CaNaSb in P-62m
functional: r²SCAN+rVV10
E_f: -0.96 eV atom⁻¹

BiSb2AsO6 in P-1
functional: r2SCAN
elastic shear modulus: 11 GPa
Young's modulus (Y): 27 GPa

Sn2HfY2Pb6Te13 (1-10) surface in P-1
functional: r²SCAN+rVV10
ionisation energy: 4.94 eV

Zr4HfGe3 (001) surface in I4/mcm
functional: r2SCAN
vacuum work function: 3.57 eV

W4TiHf in F-43m
functional: r2SCAN
total magnetic moment per atom: 0.00 μB per atom

Ba4Sb2O in P4/nmm
functional: r2SCAN
calculated density: 5.24 g/cc
E_hull (compound itself excluded from the hull): -37 meV atom⁻¹
cohesive energy (E_coh): 4.08 eV atom⁻¹

AlKSiTeSe3 in P1
functional: r²SCAN+rVV10
total magnetic moment per atom: 0.00 μB per atom

LaSbSe in P4/nmm
functional: r²SCAN+rVV10
calculated density: 6.75 g/cc
E_hull (compound itself excluded from the hull): -120 meV atom⁻¹
cohesive energy (E_coh): 5.02 eV atom⁻¹
DOS at the Fermi level: 0.08 per eV per atom

GaAlB2O6 (2-1-16) surface in R-3
functional: r2SCAN
surface energy per unit area: 1.31 J/m2

Ti3O in P312
functional: r2SCAN
atomic volume: 13.5 Å³ per atom
experiment: Ti3O (P-31c): volume 13.72 Å³/atom (diffraction)

CsC4 in Pmma, (010) surface, another cut
functional: r²SCAN+rVV10
surface energy per unit area: 0.60 J/m2

Pt2Pd9Ge2Te4 in Fmm2
functional: OFR2
calculated density: 10.66 g/cc
DOS at the Fermi level: 0.58 per eV per atom